DFT results

When Ti2P2O9 (P21/c, No. 14) (-1.6% uniaxial strain along [010]) is calculated with HSE (remark: doubtful), the electron effective mass m* is 5.24 m0.
We ran PBEsol+D3(BJ) on C8H8N2O2 (C2/c, No. 15) and found that its electron effective mass m* is 2.34 m0.
When PdSn4 (Ccce, No. 68) (+3% uniaxial strain along [100]) is calculated with GGA-PBEsol, the D(E) averaged from about 0.2 eV below to about 0.2 eV above EF is 0.410 states/eV per atom and the uniaxial stress σ (positive in tension) is 2.417 GPa.
We ran SG4 on C14H14I6Sn (Cc, No. 9) (at 3 GPa) and found that its cell volume per atom is 13.4 Å3/atom. As measured, C14H14I6Sn (Cc) at ambient pressure has a volume of 16.88 Å³/atom (300 K, diffraction).
We ran RPA@r2SCAN on MoTlOF2 (P4/mmm) (Pmmm order) (remark: doubtful: it includes the strain energy of another functional's geometry) and found that its total energy with respect to the P4/mmm-ordered phase is -0.117 meV per atom.
We ran HSE on Ir2SnB2 (I4/mmm) and found that its calculated electronic band gap is 0.00 eV.
When LaPtAl (C2/m, No. 12) is calculated with HSE, the cell volume per atom is 23.3 Å3/atom.
We ran GGA-PBEsol on In3Ga4BN8 (P3m1, No. 156) and found that its cell volume per atom is 12.2 Å3/atom.
When Pt4Au2Se3S3 (P3m1, No. 156) is calculated with MACE-MPA-0 (machine-learned potential) (remark: without LO-TO splitting), the top zone-centre optical mode is 300 1/cm.
We ran GGA-PBEsol on CaTiPb2O6 (F-43m, No. 216) and found that its electron effective mass m* is 0.37 m0.
We ran Stillinger-Weber (force field) on Hg4Se2STe (I-42m, No. 121) (remark: without LO-TO splitting) and found that its top zone-centre optical mode is 329 1/cm.
When AgFeIr2 (Fm-3m, No. 225) is calculated with PET-OMat-S (machine-learned potential) (remark: without LO-TO splitting), the top zone-centre optical mode is 208 1/cm.
When tungsten diarsenide (Cmc21, No. 36) (-1% uniaxial strain along [001]) is calculated with HSE, the D(E) averaged from about 0.2 eV below to about 0.2 eV above EF is 0.118 states/eV per atom.
When InAuS (R-3m, No. 166) is calculated with HSE, the calculated electronic band gap is 0.00 eV.
We ran r²SCAN on ordered In0.5Al0.5S (Cm, No. 8) (on the lattice of InAlSe2) and found that its calculated electronic band gap is 1.77 eV.
When Ag9Li (Pmmm, No. 47) is calculated with GGA-PBEsol, the heat of formation is -0.04 eV per atom.
When BeMnS2 (I-42d, No. 122) is calculated with PET-OMat-S (machine-learned potential), the cell volume per atom is 17.8 Å3/atom.
We ran HISS on BaIn2 (Imma, No. 74) and found that its cell volume per atom is 32.2 Å3/atom.
We ran DD-RSH-CAM on YAgS2 (C2/m, No. 12) and found that its calculated min. direct gap is 3.413 eV.
We ran PET-OMat-S (machine-learned potential) on Ag7Pt2 (I4/mmm, No. 139) and found that its lowest ω_opt(Γ) (< 0 if imaginary) is 29.97 1/cm.
When HfZrI4Cl2 (C2, No. 5) (+2% biaxial strain in the (001) plane) is calculated with OFR2 (remark: doubtful), the D(E) averaged from about 0.2 eV below to about 0.2 eV above EF is 0.402 states/eV per atom.
When MnPd3Ag4 (Immm, No. 71) (spins alternating (001) planes) is calculated with r²SCAN, the cell volume per atom is 16.1 Å3/atom.
We ran r²SCAN on AgRhSe2 (R-3m, No. 166) (remark: doubtful) and found that its cell length c is 19.90 Å.
When Ti3Ru4Ni2Al3 (P-3m1, No. 164) (P-3m1 order with 33% unlike pairs) is calculated with GGA-PBEsol, the cell volume per atom is 13.3 Å3/atom.
When Na2YSbO4 (P2/m, No. 10) is calculated with OFR2, the directionally averaged hole effective mass (harmonic mean) is 0.965 m0.
We ran r²SCAN on Hf3PdSi3 (C2/m, No. 12) and found that its heat of formation is -0.87 eV per atom.
We ran PET-OMat-S (machine-learned potential) on In5GaAl2Sb8 (Cm, No. 8) (+3% biaxial strain in the (001) plane) and found that its cell volume per atom is 27.6 Å3/atom.
We ran r²SCAN on Co2Cu7Sn3 (Imm2, No. 44) and found that its mass density is 9.279 g cm⁻³, its average nearest-neighbour interatomic distance is 2.620 Å, its a is 3.928 Å, its b is 11.74 Å, its cell length c is 7.128 Å and its mean bond length between the Co site and its 12 nearest neighbours is 2.686 Å.
When Sc2IrNi2Pt (C2/c) (+3.38% shear strain between [001] and [010]) is calculated with GGA-PBEsol, the D(E) averaged from about 0.4 eV below to about 0.4 eV above EF is 0.861 states/eV per atom, the E_strained − E_unstrained is 4.280 meV per atom and the shearing stress is 2.719 GPa.
We ran r²SCAN on LaZr2Ir2 (I4/mmm, No. 139) and found that its D(E) averaged from about 0.2 eV below to about 0.2 eV above EF is 0.741 states/eV per atom.
We ran HSE on chrome carbide (Cmcm, No. 63) (+1% biaxial strain in the (001) plane) and found that its cell volume per atom is 8.7 Å3/atom. In the lab, unstrained Cr3C2 (Pnma) shows a volume of 8.98 Å³/atom (diffraction).
We ran GGA-PBEsol on Ni3Pt4Cu (P4/mmm, No. 123) (at 10 GPa) and found that its D(E) averaged from about 0.2 eV below to about 0.2 eV above EF is 1.337 states/eV per atom, its degree of spin polarisation around EF is -34.80 % and its maximum local spin moment is 0.675 Bohr magnetons.